SrBe3O4 (P-62c): theory against experiment

### Lattice constant c
| source | value | notes |
|---|---|---|
| DFT-PBE | 8.996 Å | calculated |
| lab | 8.93 Å | diffraction |

### Lattice constant a
| source | value | notes |
|---|---|---|
| DFT-PBE | 4.627 Å | calculated |
| lab | 4.596 Å | diffraction |

### Volume
| source | value | notes |
|---|---|---|
| MACE-MPA-0 (machine-learned potential) | 10.43 Å³/atom | calculated |
| r²SCANh | 10.09 Å³/atom | calculated |
| the RPA on the volume (on r²SCAN's orbitals) | 10.15 Å³/atom | calculated |
| r²SCAN+rVV10 | 10.09 Å³/atom | calculated |
| DFT (r2SCAN) | 10.16 Å³/atom | calculated |
| DFT-PBEsol | 10.12 Å³/atom | calculated |
| HSEsol | 9.93 Å³/atom | calculated |
| revPBE | 10.63 Å³/atom | calculated |
| hybrid DFT (HSE06) | 10.12 Å³/atom | calculated |
| DFT-PBE | 10.4 Å³/atom | calculated |
| lab | 10.21 Å³/atom | diffraction |